Task: estimate the DFT-PBE result for wurtzite HgS (remark: without LO-TO splitting).
Answer: highest phonon wavenumber at q = 0 (without LO–TO splitting) 266 cm⁻¹
In the lab, HgS (cinnabar, P3121) shows a highest zone-centre phonon of 347.6 cm⁻¹ (powder, Raman spectroscopy).

Task: estimate the revPBE result for Sr2PdZnSi6 (Cm, No. 8) (under 10 GPa pressure).
Answer: mean atomic volume 17.6 A^3/atom

Q: What does DFT (LDA) give for Mo2SSe2Te (P3m1, No. 156)?
A: The E_f is -0.69 eV/atom.

Task: estimate the PBE0 result for CdSn2O5 (Cmcm) (-4.5% biaxial strain in the (001) plane).
Answer: calculated E_g (direct) 3.233 eV

Q: What does MACE-MPA-0 (machine-learned potential) give for TiTaGe2 (R-3m)?
A: The lowest zone-center optical phonon frequency (negative if imaginary) is 133.1 cm⁻¹.

Q: What does DFT-PBE give for rhombohedral perovskite KNbO3 (biaxially strained by -0.8% in the (0001) plane)?
A: The calculated E_g (direct) is 3.280 eV.

Task: estimate the SevenNet-l3i5 (machine-learned potential) result for a 2D sheet of VSeTe (-0.5% in-plane biaxial strain).
Answer: E(ε) − E(0) 0.472 meV/atom and mean normal membrane stress (tension positive) -0.439 N/m

Q: What does GW (G₀W₀@PBE) give for ScAlN2 (P3m1, No. 156)?
A: The calculated E_g (direct) is 4.332 eV.